DFT results

r2SCANh gives CuRb2S2 (space group Immm) a calculated Eg (direct) of 1.38 eV, a density of 3.80 g/cm3 and an energy relative to the most stable decomposition products of 85 meV per atom.
r2SCAN+U predicts that MnSiO3 (space group R-3) has a calculated Eg (direct) of 4.37 eV.
HSE06 gives AlHf2IrLi2PtSn (space group R3m) a calculated Eg (direct) of 1.97 eV and a calculated SOC-corrected band gap of 1.99 eV.
r2SCANh gives CsIO3 (space group R3m) a calculated Eg (direct) of 4.29 eV, a calculated SOC-corrected band gap of 4.09 eV, a density of 4.99 g/cm3 and an energy relative to the most stable decomposition products of -83 meV per atom. Measurements on it find a band gap of 4.2 eV (powder). Measurements on CsIO3 (phase not stated) find a density of 4.85 g/cm³ (298 K).
HSE06 gives Na2Si4Sr (space group I-42m) a calculated Eg (direct) of 1.61 eV and a calculated SOC-corrected band gap of 1.61 eV.
HSE06 predicts that AlNO4 (space group F-43m) has a calculated Eg (direct) of 2.58 eV.
r2SCAN predicts that Al6BeNaNi4O18 (space group P21/m) has a calculated Eg (direct) of 0.97 eV.
r2SCAN predicts that AcAg3O6Sc2 (space group P63/mcm) has a calculated Eg (direct) of 2.59 eV.
HSE06 gives Al2O6ScY (space group I41/a) a calculated Eg (direct) of 6.08 eV.
HSE06 predicts that AgSbS2 (space group Fd-3m) has a calculated Eg (direct) of 1.77 eV. In experiments on AgSbS2 (miargyrite, monoclinic, Cc), the band gap is 1.72 eV (powder, diffuse reflectance spectroscopy).
r2SCAN+U gives rubidium iron molybdate (space group P-3) a calculated Eg (direct) of 2.98 eV.
r2SCAN gives Mn2O6Pt (space group P42/mnm) a calculated Eg (direct) of 0.82 eV.
HSE06 predicts that Bi6IrO12 (space group R-3) has a calculated Eg (direct) of 1.57 eV.
r2SCAN+rVV10 predicts that silicon ditelluride (space group P21/c) has a calculated Eg (direct) of 1.40 eV.
r2SCAN+U gives CoCuFeNiO4 (space group P21/m) a calculated Eg (direct) of 1.04 eV.
HSE06 predicts that calcium scandate (space group Pnma) has a calculated Eg (direct) of 5.22 eV.
r2SCAN+rVV10 predicts that LaSbTe3 (space group R3m) has a calculated Eg (direct) of 0.92 eV.
HSE06+D3 gives OSe2Ti2 (space group P63/m) a calculated Eg (direct) of 0.68 eV and a density of 5.20 g/cm3.
r2SCAN predicts that alpha-lanthanum metaborate (non-spin-polarized) has a calculated Eg (direct) of 5.46 eV.
r2SCAN+U gives Fe3OsO7 (space group P-1) a calculated Eg (direct) of 1.36 eV.
HSE06 gives CuGaS4Zn2 (space group I-4) a calculated Eg (direct) of 2.52 eV.
HSE06 gives Ge8InRb7Te12 (space group R3) a calculated Eg (direct) of 1.59 eV and a calculated SOC-corrected band gap of 1.44 eV.
r2SCAN+rVV10 predicts that CoGaSe3 (space group Cmc21) has a calculated Eg (direct) of 1.13 eV.
r2SCAN predicts that AlO5RhZr (space group Cc) has a calculated Eg (direct) of 1.59 eV.
r2SCANh gives CsInO4Si (space group R3) a calculated Eg (direct) of 4.72 eV and a density of 4.21 g/cm3.
r2SCAN+rVV10 predicts that FeGePdS4Sn (space group Pca21) has a calculated Eg (direct) of 0.82 eV.
HSEsol gives AgBiBr6Fr2 (space group Fm-3m) a calculated Eg (direct) of 3.14 eV, a density of 5.83 g/cm3 and an energy relative to the most stable decomposition products of -7 meV per atom.
HSE06 gives FeTe2Tl (space group I-42d) a calculated Eg (direct) of 1.13 eV and a calculated SOC-corrected band gap of 0.90 eV. Experiment gives FeTe2Tl (phase not stated) a band gap of 0.42 eV (electrical conductivity vs temperature).
SCAN predicts that anti-CdCl2-type cesium oxide has a calculated Eg (direct) of 1.91 eV. In the lab, it shows a smallest direct gap of 2.2 eV (powder, 4.2 K, optical absorption).
HSE06 gives zirconia (space group Cmcm) a calculated Eg (direct) of 4.67 eV and a calculated SOC-corrected band gap of 4.67 eV. Measurements on ZrO2 (monoclinic, P21/c) find a smallest direct gap of 5.3 eV (electron energy loss spectroscopy). Measurements on ZrO2 (phase not stated) find a band gap of 5.8 eV (gate oxide).
HSE06 predicts that K2NbO6Ru (space group Fm-3m) has a calculated Eg (direct) of 1.12 eV, a density of 5.07 g/cm3 and an energy relative to the most stable decomposition products of 36 meV per atom.
HSE06 predicts that rutile SnO2 (space group P42/mnm) has a calculated Eg (direct) of 2.93 eV, a density of 6.94 g/cm3 and an energy relative to the most stable decomposition products of -458 meV per atom. As measured, it has a band gap of 3.6 eV (300 K, optical) and a density of 6.95 g/cm³ (tetragonal, 293 K).